DFT results

Within r2SCAN, ZnAl<sub>2</sub>O<sub>4</sub> spinel (space group Fd-3m) is found to have a Poisson's ratio (Hill average) of 0.280, a longitudinal speed of sound in a polycrystal of 8.817 km/s, a transverse speed of sound in a polycrystal of 4.874 km/s and an elastic Debye temperature of 765.7 K.
PdCd<sub>3</sub> (space group Pm-3m) was studied in PBEsol, where its Poisson's ratio (Hill average) equals 0.370, its longitudinal speed of sound in a polycrystal equals 3.787 km/s, its transverse speed of sound in a polycrystal equals 1.719 km/s and its elastic Debye temperature equals 220.3 K.
Within optB88-vdW, antifluorite Mg<sub>2</sub>Sn (space group Fm-3m) is found to have a Poisson's ratio (Hill average) of 0.212, a longitudinal speed of sound in a polycrystal of 4.793 km/s, a transverse speed of sound in a polycrystal of 2.898 km/s and an elastic Debye temperature of 320.4 K. Measurements on Mg2Sn (Fm-3m) find a Debye temperature of 340 K (from elastic constants, from measured elastic constants).
RuO<sub>2</sub> (space group Pa-3) was studied in PBEsol, where its Poisson's ratio (Hill average) equals 0.280, its longitudinal speed of sound in a polycrystal equals 8.187 km/s, its transverse speed of sound in a polycrystal equals 4.529 km/s and its elastic Debye temperature equals 714.1 K. Experimentally, RuO2 (P42/mnm) has a Debye temperature of 544 K (single crystal, calorimetric, T^3 term of specific heat down to 2 K).
Within PBEsol, CdS2 (space group Pa-3) (on the lattice of ZnS2) is found to have a Poisson's ratio (Hill average) of 0.407, a longitudinal speed of sound in a polycrystal of 6.074 km/s, a transverse speed of sound in a polycrystal of 2.402 km/s and an elastic Debye temperature of 315.7 K.
zinc-blende GaN was studied in optB86b-vdW, where its Poisson's ratio (Hill average) equals 0.258, its Vickers hardness (empirical estimate) equals 15.78 GPa, its longitudinal speed of sound in a polycrystal equals 7.293 km/s, its transverse speed of sound in a polycrystal equals 4.166 km/s and its elastic Debye temperature equals 609.7 K. Experimentally, it has a Knoop hardness of 1830 kgf/mm², or 17.95 GPa (zincblende). Experimentally, GaN (P63mc) has a transverse speed of sound of 4.444 km/s (single crystal, average of measured single-crystal elastic constants) and a Debye temperature of 600 K (298 K). Experimentally, GaN (wurtzite, P63mc) has a Poisson's ratio of 0.23 and a longitudinal speed of sound of 8 km/s.
cubic BaSnO3 (space group Pm-3m) was studied in PBE, where its Poisson's ratio (Hill average) equals 0.229, its longitudinal speed of sound in a polycrystal equals 6.029 km/s, its transverse speed of sound in a polycrystal equals 3.573 km/s and its elastic Debye temperature equals 482.4 K. In experiments on it, the Poisson's ratio is 0.22 (ceramic, 298 K, 95% dense, derived from measured E and G), the longitudinal speed of sound is 6150 m/s, or 6.15 km/s (cubic, single crystal, 298 K, flux-grown), the transverse speed of sound is 3.81 km/s (at 95% of the theoretical density, at room temperature, by ultrasonic pulse-echo, on a sintered polycrystal) and the Debye temperature is 522 K (cubic, ceramic, from elastic constants).
KLaTi2O6 (space group Fm-3m) (on the lattice of KLaHf2O6) was studied in r2SCAN, where its Poisson's ratio (Hill average) equals 0.190, its longitudinal speed of sound in a polycrystal equals 6.493 km/s, its transverse speed of sound in a polycrystal equals 4.016 km/s and its elastic Debye temperature equals 548.8 K.
half-Heusler TiNiSn (space group F-43m) was studied in PBEsol, where its Poisson's ratio (Hill average) equals 0.273, its longitudinal speed of sound in a polycrystal equals 5.655 km/s, its transverse speed of sound in a polycrystal equals 3.160 km/s and its elastic Debye temperature equals 408.5 K. When it is measured, the Poisson's ratio is 0.271 (half-Heusler, polycrystal, RUS) and the Debye temperature is 417 K (calorimetric, low-temperature specific heat).
Within PBE, Mg<sub>2</sub>Si (space group Fm-3m) is found to have a Poisson's ratio (Hill average) of 0.172, a longitudinal speed of sound in a polycrystal of 7.627 km/s, a transverse speed of sound in a polycrystal of 4.800 km/s and an elastic Debye temperature of 566.2 K. In experiments on it, the Poisson's ratio is 0.18 and the Debye temperature is 450 K.
Within r2SCAN+rVV10, Cu<sub>3</sub>TaSe<sub>4</sub> (space group P-43m) is found to have a Poisson's ratio (Hill average) of 0.241, a longitudinal speed of sound in a polycrystal of 3.429 km/s, a transverse speed of sound in a polycrystal of 2.003 km/s and an elastic Debye temperature of 235.7 K.
Within r2SCAN+D3(BJ)+SOC, rock-salt AgBr (space group Fm-3m) (initial space group P21/m) is found to have a Poisson's ratio (Hill average) of 0.399, a longitudinal speed of sound in a polycrystal of 3.097 km/s, a transverse speed of sound in a polycrystal of 1.270 km/s and an elastic Debye temperature of 149.2 K. Measurements on AgBr (Fm-3m) find a Poisson's ratio of 0.399, a longitudinal speed of sound of 3.06 km/s (low temperature, LA phonon velocity near zone centre) and a Debye temperature of 137 K (NaCl type, from elastic constants).
Within LDA, cubic RbMgF<sub>3</sub> is found to have a Poisson's ratio (Hill average) of 0.243, a longitudinal speed of sound in a polycrystal of 6.092 km/s, a transverse speed of sound in a polycrystal of 3.550 km/s and an elastic Debye temperature of 503.5 K.
rock-salt NaF (space group Fm-3m) was studied in LDA, where its Poisson's ratio (Hill average) equals 0.249, its longitudinal speed of sound in a polycrystal equals 6.067 km/s, its transverse speed of sound in a polycrystal equals 3.507 km/s and its elastic Debye temperature equals 512.6 K. Experimentally, NaF (Fm-3m) has a Poisson's ratio of 0.233 (298 K, adiabatic, Hill average of single-crystal elastic constants, ultrasonic), a longitudinal speed of sound of 5.66 km/s (rock salt, polycrystal), a transverse speed of sound of 3.33 km/s (cubic, single crystal, 298 K) and a Debye temperature of 492 K (NaCl structure, from elastic constants, near 0 K).
Within PBEsol, antiperovskite Cr<sub>3</sub>GaN is found to have a Poisson's ratio (Hill average) of 0.291, a longitudinal speed of sound in a polycrystal of 7.640 km/s, a transverse speed of sound in a polycrystal of 4.145 km/s and an elastic Debye temperature of 623.4 K.
Within PBE, AgWO<sub>3</sub> (space group Pm-3m) is found to have a Poisson's ratio (Hill average) of 0.363, a longitudinal speed of sound in a polycrystal of 5.841 km/s, a transverse speed of sound in a polycrystal of 2.706 km/s and an elastic Debye temperature of 393.6 K.
Within r2SCAN, ScN (space group Fm-3m) (lattice parameters set to InN values) is found to have a Poisson's ratio (Hill average) of 0.153, a longitudinal speed of sound in a polycrystal of 8.845 km/s, a transverse speed of sound in a polycrystal of 5.663 km/s and an elastic Debye temperature of 794.5 K. Measurements on unstrained ScN (Fm-3m) find a Debye temperature of 721 K.
Within vdW-DF-cx, BaSrNb<sub>2</sub>O<sub>6</sub> (space group Fm-3m) is found to have a Poisson's ratio (Hill average) of 0.277, a longitudinal speed of sound in a polycrystal of 7.092 km/s, a transverse speed of sound in a polycrystal of 3.938 km/s and an elastic Debye temperature of 549.4 K.
Within PBEsol, K<sub>4</sub>SnTe<sub>4</sub> (space group P-43m) is found to have a Poisson's ratio (Hill average) of 0.313, a longitudinal speed of sound in a polycrystal of 2.412 km/s, a transverse speed of sound in a polycrystal of 1.258 km/s and an elastic Debye temperature of 122.2 K.
Within PBE, rock-salt VN (space group Fm-3m) is found to have a Poisson's ratio (Hill average) of 0.280, a longitudinal speed of sound in a polycrystal of 9.296 km/s, a transverse speed of sound in a polycrystal of 5.136 km/s and an elastic Debye temperature of 828.0 K. When it is measured, the Debye temperature is 527 K (NaCl type, 298 K, diffraction, X-ray Debye-Waller factors). When VN (Fm-3m) is measured, the Poisson's ratio is 0.256 (film, VRH average of measured elastic constants).
Si was studied in PBEsol, where its Poisson's ratio (Hill average) equals 0.230, its Vickers hardness (empirical estimate) equals 9.303 GPa, its longitudinal speed of sound in a polycrystal equals 8.701 km/s, its transverse speed of sound in a polycrystal equals 5.150 km/s and its elastic Debye temperature equals 624.9 K. In the lab, it shows a Poisson's ratio of 0.28 (298 K), a microindentation hardness of 1150 kgf/mm², a longitudinal speed of sound of 8.43 km/s (approximate, anisotropic), a transverse speed of sound of 5.4 km/s and a Debye temperature of 645 K (cubic, single crystal).
Sr<sub>3</sub>GeSe<sub>4</sub> (space group Pm-3m) was studied in PBEsol, where its Poisson's ratio (Hill average) equals 0.254, its longitudinal speed of sound in a polycrystal equals 4.222 km/s, its transverse speed of sound in a polycrystal equals 2.425 km/s and its elastic Debye temperature equals 264.0 K.
Within r2SCAN, GaP is found to have a Poisson's ratio (Hill average) of 0.225, a Vickers hardness (empirical estimate) of 8.947 GPa, a longitudinal speed of sound in a polycrystal of 6.362 km/s, a transverse speed of sound in a polycrystal of 3.790 km/s and an elastic Debye temperature of 458.1 K. Experimentally, it has a Poisson's ratio of 0.244 (isotropic average of measured elastic constants), a Knoop hardness of 8.24 GPa, a longitudinal speed of sound of 6.32 km/s (298 K), a transverse speed of sound of 3.75 km/s and a Debye temperature of 446 K (sphalerite).
Within PBE, Al<sub>3</sub>RhN (space group Pm-3m) is found to have a Poisson's ratio (Hill average) of 0.378, a longitudinal speed of sound in a polycrystal of 6.447 km/s, a transverse speed of sound in a polycrystal of 2.855 km/s and an elastic Debye temperature of 415.1 K.
Within PBE, NaCl is found to have a Poisson's ratio (Hill average) of 0.249, a longitudinal speed of sound in a polycrystal of 4.508 km/s, a transverse speed of sound in a polycrystal of 2.607 km/s and an elastic Debye temperature of 302.5 K. Experiment gives it a Poisson's ratio of 0.24 (Voigt average from experimental elastic constants), a longitudinal speed of sound of 4.666 km/s (isotropic speed), a transverse speed of sound of 2.71 km/s (rock salt, 293 K) and a Debye temperature of 281 K (representative value).
NiAg<sub>3</sub> (space group Pm-3m) was studied in PBEsol, where its Poisson's ratio (Hill average) equals 0.373, its longitudinal speed of sound in a polycrystal equals 4.211 km/s, its transverse speed of sound in a polycrystal equals 1.892 km/s and its elastic Debye temperature equals 257.3 K.
Within PBE, PbTiO<sub>3</sub> (space group Pm-3m) (under 20 GPa pressure) is found to have a Poisson's ratio (Hill average) of 0.298, a longitudinal speed of sound in a polycrystal of 6.869 km/s, a transverse speed of sound in a polycrystal of 3.683 km/s and an elastic Debye temperature of 544.7 K. Measurements on PbTiO3 (tetragonal perovskite, P4mm) at ambient pressure find a Poisson's ratio of 0.2. Measurements on PbTiO3 (P4mm) at ambient pressure find a Debye temperature of 337 K (polycrystal, calorimetric, specific heat).
Within LDA, Ba2SbTaO6 (space group Fm-3m) is found to have a Poisson's ratio (Hill average) of 0.319, a longitudinal speed of sound in a polycrystal of 5.611 km/s, a transverse speed of sound in a polycrystal of 2.894 km/s, an elastic Debye temperature of 392.6 K and a hole mass (harmonic mean over directions) of 0.308 m_e.
SrPbTi2O6 (space group Fm-3m) was studied in PBEsol, where its Poisson's ratio (Hill average) equals 0.260, its longitudinal speed of sound in a polycrystal equals 6.996 km/s, its transverse speed of sound in a polycrystal equals 3.983 km/s and its elastic Debye temperature equals 576.8 K.
Within WC, PdAu (space group Pm-3m) is found to have a Poisson's ratio (Hill average) of 0.394.
vacancy-ordered double perovskite Rb<sub>2</sub>SnCl<sub>6</sub> was studied in r2SCAN, where its Poisson's ratio (Hill average) equals 0.269, its longitudinal speed of sound in a polycrystal equals 2.840 km/s, its transverse speed of sound in a polycrystal equals 1.598 km/s and its elastic Debye temperature equals 172.1 K.
AlSb was studied in LDA, where its Poisson's ratio (Hill average) equals 0.270, its Vickers hardness (empirical estimate) equals 4.615 GPa, its longitudinal speed of sound in a polycrystal equals 4.763 km/s, its transverse speed of sound in a polycrystal equals 2.672 km/s and its elastic Debye temperature equals 288.6 K. In the lab, it shows a Poisson's ratio of 0.33 (zincblende), a Knoop hardness of 4 GPa, a longitudinal speed of sound of 4.85 km/s (298 K), a transverse speed of sound of 2.84 km/s and a Debye temperature of 292 K.